DFT results

Ir2Rh3 (#11) by r²SCAN+SOC → density of states N(E) averaged over approximately EF ± 0.2 eV 1.092 states/eV per atom
fluorite-type AuIn2 by PBEsol → density of states N(E) averaged over approximately EF ± 0.4 eV 0.318 states/eV per atom
PtTe (#166), Sn substitutional on Te, 1-in-14 replacement by HSE06+D3(BJ) → density of states N(E) averaged over approximately EF ± 0.4 eV 0.371 states/eV per atom
Sr2CdPAs (#36) by MS0 → calculated bandgap energy 1.14 eV
12H polytype of cadmium iodide (#164), 2D slab, 2-layer stack by HSEsol → calculated smallest direct gap 3.464 eV; vs experiment: CdI2 (P63mc): smallest direct gap = 3.8 eV (at an unstated temperature, by optical reflectivity, on a single crystal)
OsGa2 (Fddd), (001) surface, 8.7 Å film by TASK → work function φ 4.24 eV
V8Pd (#139) by BEEF-vdW → V/N 13.7 Å³ per atom
Pt4AuCu(110) surface (#123), 5.9 Å thick film by r2SCAN → surface energy γ 1.88 J/m2